DFT results

L12 Pd3Fe [Pm-3m] | PBE | elastic stiffness coefficient c12 141.0 GPa | elastic stiffness coefficient c44 91.38 GPa | max. atomic spin moment ms 3.293 μB | Poisson's ratio from the Hill-averaged bulk and shear moduli 0.326 | vL (polycrystal) 4.927 km/s | transverse wave speed cT in a polycrystalline solid 2.505 km/s; vs measured: C44 = 90 GPa (L12 ordered (Cu3Au type), 80 K), ordered moment = 2.73 μB (Cu3Au type, for Fe, 300 K, neutron diffraction and magnetization)
Co [No. 225] | PBE | elastic stiffness coefficient c12 170.4 GPa | elastic stiffness coefficient c44 143.0 GPa | max. atomic spin moment ms 1.652 μB; vs measured: C12 = 160 GPa (298 K), C44 = 92 GPa (298 K); Co (cubic close-packed (fcc), nanocrystalline, Fm-3m): ordered moment = 1.8 μB (film, 21.6 nm, for Co, 300 K, SQUID magnetometry)
VNiSi [No. 216] | r²SCAN | elastic stiffness coefficient c12 155.2 GPa | elastic stiffness coefficient c44 72.43 GPa | max. atomic spin moment ms 0.958 μB | Poisson's ratio from the Hill-averaged bulk and shear moduli 0.349 | vL (polycrystal) 6.985 km/s | transverse wave speed cT in a polycrystalline solid 3.364 km/s
fluorite TiO2 | PBEsol (remark: doubtful) | elastic stiffness coefficient c12 89.51 GPa | Poisson's ratio from the Hill-averaged bulk and shear moduli 0.353; vs measured: TiO2 (tetragonal): Poisson's ratio = 0.268 (polycrystal, 293 K)